Simulation summary

tantalum tetratelluride in P4/mcc | PBEsol (remark: doubtful: differences from other cells or methods may come from unequal k-meshes, smearings or other settings) | Hill shear modulus 20.89 GPa | aggregate Young's modulus Y (VRH) 53.16 GPa | c11 85.76 GPa | c12 20.41 GPa | c13 12.26 GPa | c33 88.67 GPa
silicon(IV) oxide in P6222, uniaxial strain ε = +0.5% along [0001] | PBE (remark: without LO-TO splitting) | maximum zone-center phonon frequency (no LO-TO splitting) 1162 cm⁻¹; vs expt.: unstrained SiO2 (P42/mnm): highest zone-centre phonon 966.2 cm⁻¹ (Raman)
Mo1 Sn1 Te4 in P-3m1 | r²SCAN+rVV10 (remark: doubtful: it includes the strain energy of another functional's geometry) | heat of formation -0.01 eV/atom
Hf1 N2 Zr1 in Pmma | PBE (remark: doubtful: it includes the strain energy of another functional's geometry) | relative energy vs. P-6m2 ordering 1.724 meV atom⁻¹
C5 Ge1 Si4 in I-4m2, +0.8% isotropic strain within the (001) plane | GFN1-xTB (tight binding) | average volume per atom 11.6 A^3/atom
Cd1 O4 Sn1 Zn1 in Imma, +0.8% isotropic strain within the (010) plane | PET-MAD-S 1.6 (machine-learned potential) | average volume per atom 12.9 A^3/atom
CoNiGeSi in P21, +2.4% uniaxial strain along [100] | PET-OMat-S (machine-learned potential) | E(ε) − E(0) 3.048 meV atom⁻¹ | uniaxial stress (+ tensile, − compressive) 3.255 GPa
C2 Ge1 Pb1 in P-4m2 | PET-OMAD-S (machine-learned potential) | lowest Γ-point phonon frequency excluding acoustic modes (imaginary reported as negative) 121.9 cm⁻¹
Ca2Hg3Si in R-3m | PBE | a 5.904 Å | unit-cell parameter c 14.57 Å | ρ 8.038 g cm⁻³ | ⟨dNN⟩ 3.118 Å
Br1 Cl2 Cs3 in Immm | PET-MAD-S 1.6 (machine-learned potential) | average volume per atom 44.7 A^3/atom
C2 Nb1 Ta1 in R-3m | MS2 | N(E) within ~0.2 eV of EF 0.341 states/eV per atom | average Fermi velocity 7.576 10⁵ m/s
Ba1 Hf1 K1 Nb1 O6 in F-43m | PBEsol | electron effective mass m* 0.49 m₀
rhombohedral double perovskite Ba2BiTaO6 | revPBE (remark: doubtful: it includes the strain energy of another functional's geometry) | total energy with respect to the C2/m structure 0.37 meV atom⁻¹
CdSnO2 in P4mm, at 2 GPa | LDA | average volume per atom 15.2 A^3/atom
NbSi3C4 in P-4m2 | PBEsol | ρ 4.149 g cm⁻³ | ⟨dNN⟩ 1.920 Å | a 3.134 Å | unit-cell parameter c 9.179 Å | ⟨d⟩ from the Nb site to its 4 NNs 2.070 Å
barium lead oxide in Pm-3m, at the lattice parameters of BaMoO3 | PBEsol | ⟨dNN⟩ 2.173 Å | ⟨d⟩ from the Pb site to its 6 NNs 2.007 Å